Calculated properties

According to DFT-PBE, L11 NiCu has an average Fermi velocity of 3.655 10⁵ m/s.

At the DFT (LDA) level, simple cubic bismuth (space group Pm-3m, No. 221) (remark: doubtful) shows an average Fermi velocity of 17.20 10⁵ m/s.

According to DFT (LDA), B1 silver monofluoride (+2.4% uniaxial strain along [001], other dimensions held) has an average Fermi velocity of 2.286 10⁵ m/s, a total energy per atom referenced to zero strain of 1.554 meV atom⁻¹ and a uniaxial tensile stress (negative in compression) of 2.309 GPa.

At the DFT (r2SCAN) level, trigonal barium disilicide (+4.5% shear strain between [11-20] and [0001]) (remark: doubtful) shows an average Fermi velocity of 5.694 10⁵ m/s.

According to TPSS, LuPb2 (space group I4/mmm) (remark: doubtful) has an average Fermi velocity of 6.608 10⁵ m/s.

According to DFT (LDA), hexagonal close-packed nickel (remark: doubtful) has an average Fermi velocity of 1.976 10⁵ m/s.

According to DFT (LDA), WHfCSi (space group R3m, No. 160) has an average Fermi velocity of 3.637 10⁵ m/s.

According to DFT (LDA), TaSi (space group P63/mmc) (at 3 GPa) (remark: doubtful) has an average Fermi velocity of 3.907 10⁵ m/s.

At the DFT-PBE level, FeCoAgPb (space group F-43m, No. 216) (at 3 GPa) shows an average Fermi velocity of 3.209 10⁵ m/s and a maximum local spin moment of 2.905 Bohr magnetons.

At the DFT-PBEsol level, FeCoPtNi (space group Pmmm) (+1% uniaxial strain along [010]) (remark: doubtful) shows an average Fermi velocity of 3.441 10⁵ m/s.

At the DFT-PBE level, ordered TiSi0.5Ge0.5 (space group C2/m, No. 12) (+1% biaxial strain in the (001) plane) (remark: doubtful) shows an average Fermi velocity of 3.665 10⁵ m/s.

According to DFT-PBE, Co2FeSi (space group Fm-3m) has an average Fermi velocity of 2.855 10⁵ m/s, a maximum local spin moment of 2.774 Bohr magnetons, a directionally averaged bare plasma frequency of 6.135 eV and an orientationally averaged ρλ figure of merit of 8.489 10⁻¹⁶ Ω m². In the lab, Co2FeSi (Fm-3m) shows an ordered moment of 2.6 μB (L2_1 full Heusler, for Fe, 300 K, XMCD at L2).

According to WC, BaBi2Pb (space group P4/mmm, No. 123) (remark: doubtful) has an average Fermi velocity of 6.023 10⁵ m/s.

At the DFT-PBEsol level, NiAg (space group Cmmm, No. 65) shows an average Fermi velocity of 2.998 10⁵ m/s and a maximum local spin moment of 0.188 Bohr magnetons.

According to DFT-PBEsol, AgAl3 (space group P4/mmm) (-1% biaxial strain in the (001) plane) (remark: doubtful) has an average Fermi velocity of 9.974 10⁵ m/s and a total energy per atom referenced to zero strain of 1.759 meV atom⁻¹.

At the BLYP level, titanium(II) sulfide (TiS) (space group P63mc, No. 186) shows an average Fermi velocity of 1.731 10⁵ m/s.